Task: estimate the mBEEF result for Cl$_{6}$CsI (space group R-3m) (remark: doubtful).
Answer: effective mass of electrons 1.08 mₑ

Q: What does DSH give for a neutral V$_{\mathrm{C}}$ center (2-fold site) in calcium squarate (CaC$_{4}$O$_{4}$) (space group I4$_{1}$/amd) (36-atom simulation cell)?
A: The computed widest band gap in the vicinity of the Fermi level is 5.808 eV, the computed ε(lowest unoccupied) − ε(highest occupied) is 5.808 eV, the total spin moment m$_{s}$ of the cell is 2 μB and the maximum atom-resolved spin moment is 0.888 μB.

Task: estimate the DFT (r2SCAN) result for a neutral Pd$_{\mathrm{Fe}}$ center in FePd$_{2}$Pt (space group P4/mmm) (32-atom simulation cell).
Answer: density of states N(E) averaged over approximately E$_{F}$ ± 0.4 eV 0.766 states/eV per atom, near-E$_{F}$ spin polarization -33.03 %, total spin moment m$_{s}$ of the cell 32.58 μB and maximum atom-resolved spin moment 3.507 μB

Task: estimate the DFT (r2SCAN) result for a (11-20) film of YHf2N3 (about 10 Å thick (on the ordered crystal's own axes)).
Answer: density of states N(E) averaged over approximately E$_{F}$ ± 0.2 eV 0.345 states/eV per atom

Q: What does WC give for the (001) facet of Al$_{2}$GeO$_{5}$ (space group Cmcm) (4.7 Å thick)?
A: The ionisation energy is 5.74 eV.

Q: What does r2SCAN+rVV10 give for the (110) facet of HfMoPdTi (space group P4mm) (4.6 Å thick)?
A: The density of states N(E) averaged over approximately E$_{F}$ ± 0.2 eV is 1.062 states/eV per atom.

Task: estimate the DFT (PBEsol) result for Li2HfZr3N6 (space group Cm) (remark: doubtful: it relaxed to a cell whose proportions differ from the given one's by over 8%).
Answer: mean atomic volume 11.6 Å³/atom

Task: estimate the SG4 result for a Ga$_{\mathrm{Mg}}$ center in Ag$_{2}$GeMgO$_{4}$ (space group I-4) (1 of 4 replaced).
Answer: substitution energy 1.65 eV

Q: What does hybrid DFT (HSE06) give for the (11-20) surface of BaCuZn2 (space group R-3m) (4.3 Å film)?
A: The workfunction is 2.70 eV.

Q: What does r2SCAN+rVV10 give for CoPbSn (space group P4/mbm)?
A: The mean atomic volume is 19.1 Å³/atom.

Q: What does HISS give for a free-standing 2D crystal of AsO$_{6}$SbU (space group Cm) (2L) (remark: doubtful)?
A: The electron affinity is 2.94 eV.

Q: What does HISS give for a neutral Ag-on-Cu antisite in Pd3AgCu2 (space group P4/mmm) (24-atom cell)?
A: The density of states N(E) averaged over approximately E$_{F}$ ± 0.4 eV is 0.228 states/eV per atom.

Q: What does mTASK give for Al$_{3}$Hf$_{2}$Ir (space group R-3m)?
A: The density of states N(E) averaged over approximately E$_{F}$ ± 0.4 eV is 0.480 states/eV per atom.

Q: What does vdW-DF2 give for the (0001) surface of Ti6Bi2N (space group P-3m1) (4.8 Å film)?
A: The density of states N(E) averaged over approximately E$_{F}$ ± 0.2 eV is 1.640 states/eV per atom.

Task: estimate the SG4 result for a Hf$_{\mathrm{Y}}$ center (10-fold site) in Pd$_{2}$Y$_{3}$ (space group R-3) (1 of 18 replaced) (remark: doubtful: it includes the strain energy of another functional's geometry).
Answer: substitution energy 0.61 eV

Task: estimate the optB88-vdW result for a La$_{\mathrm{Ti}}$ center in titanium dioxide-II (space group Pbcn) (1 of 8 replaced).
Answer: total spin moment m$_{s}$ of the cell 0.998 μB and maximum atom-resolved spin moment 0.259 μB

Task: estimate the DFT (r2SCAN) result for the (001) surface of TaCuGe (space group Pnma) (3.7 Å film).
Answer: mean nearest-neighbour distance 2.499 Å, film thickness (nucleus to nucleus) 2.550 Å and shortest interatomic contact 2.433 Å

Task: estimate the r2SCAN+rVV10 result for the (001) facet of pyrite-type iron ditelluride (space group Pa-3) (15.4 Å thick).
Answer: computed band gap E$_{g}$ 0.33 eV
Experimentally, bulk FeTe2 (Pnnm) has a band gap of 0.35 eV (electrical transport).

Task: estimate the hybrid DFT (HSE06) result for an Au$_{\mathrm{Sn}}$ center in Ni3Sn-type Mn$_{3}$Sn (1 of 6 replaced).
Answer: density of states N(E) averaged over approximately E$_{F}$ ± 0.4 eV 0.438 states/eV per atom, near-E$_{F}$ spin polarization -47.39 %, total spin moment m$_{s}$ of the cell 74.7 μB and maximum atom-resolved spin moment 4.262 μB

Q: What does hybrid DFT (HSE06) give for SrAl2P2 (space group P63/mmc)?
A: The computed widest band gap in the vicinity of the Fermi level is 0.685 eV and the computed ε(lowest unoccupied) − ε(highest occupied) is 0.685 eV.

Q: What does DFT (PBEsol) give for a neutral Ta$_{\mathrm{W}}$ center (8-fold site) in Mo$_{4}$TaW$_{2}$ (space group I4mm) (35-atom simulation cell)?
A: The density of states N(E) averaged over approximately E$_{F}$ ± 0.4 eV is 0.467 states/eV per atom.

Task: estimate the hybrid DFT (HSE06) result for the (100) surface of MoP2 (space group Cmc21) (6.2 Å film).
Answer: density of states N(E) averaged over approximately E$_{F}$ ± 0.2 eV 0.441 states/eV per atom

Task: estimate the DFT (PBEsol) result for InGaAl10Sb2As10 (space group Fmm2).
Answer: mean atomic volume 24.3 Å³/atom

Task: estimate the DFT (PBEsol) result for a N$_{\mathrm{O}}$ center in Ba$_{2}$FeO$_{6}$Ru (space group Fm-3m) (1 of 24 replaced) (remark: not the ground state; doubtful).
Answer: substitution energy 2.78 eV